First-principles data

Crystal, Space group, Case, experiment, Functional, Remark, Result
Rb2AgNiF6, Fm-3m, -, -, MS1, -, electronic density of states near the Fermi level (within about 0.2 eV) 0.155 states/eV per atom; spin polarization near E_F 100 %; maximum spin magnetic moment on a single atom 1.393 μ_B
orthorhombic V2Cu, Fmmm, -, -, optB88-vdW, -, electronic density of states near the Fermi level (within about 0.2 eV) 0.830 states/eV per atom; Fermi-surface average of v_F 3.363 10⁵ m/s
monoclinic Bi3GaS3Te3, Pm, under biaxial strain of +2.4% in the (001) plane, -, HSE06, -, calculated minimum direct band gap 1.167 eV; median photon energy of the optical transitions 3.463 eV
monoclinic VMo3S7Se, Cm, under uniaxial strain of -3% in the [001] direction, -, r2SCAN, -, electronic density of states near the Fermi level (within about 0.4 eV) 0.302 states/eV per atom
trigonal CuAu2In2, P-3m1, -, -, BLYP, doubtful: it includes the strain energy of another functional's geometry, formation energy from the elements -0.05 eV atom⁻¹
NaFeAlH6, P312, +1.5% biaxial strain in the (0001) plane, -, r2SCAN, -, CBM effective mass 1.09 m_0
orthorhombic In5PAs4, Imm2, -, -, optB88-vdW, -, lowest ω_opt(Γ) (< 0 if imaginary) 34.57 cm-1
hexagonal UPdSn, P6_3/mmc, -, -, r2SCAN, -, magnetic moment per atom 1.00 μ_B/atom
tetragonal MgAg2SnSe4, I-4, -, -, HSE06, -, calculated band-gap energy 1.35 eV
FeCl3, -, free-standing 2D crystal, -, HSEsol, not the ground state, magnetic moment per atom 1.25 μ_B/atom
hexagonal W2Fe3As, P6_3/mmc, ferromagnetic alignment, -, PBEsol+SOC, -, calculated band-gap energy 0.00 eV
orthorhombic BNH5I, Cmc2_1, -, -, rev-vdW-DF2, -, average volume per atom 12.3 Å³/atom
tetragonal Ag4In3SbO4S4, I4mm, -, -, PBEsol, -, formation energy from the elements -0.62 eV atom⁻¹
Ti5Nb, Amm2, -, -, r2SCAN, -, electronic density of states near the Fermi level (within about 0.2 eV) 1.183 states/eV per atom
rhombohedral Cu3Se2, R32, "(0001)-plane biaxial strain: +3.6%, cell clamped out of plane", -, OFR2, -, calculated band-gap energy 0.00 eV
MoPt2-type VPt2, Immm, -, formation enthalpy = -111.6 kJ/mol (direct synthesis calorimetry at 1473 K), PBEsol, -, formation energy from the elements -0.57 eV atom⁻¹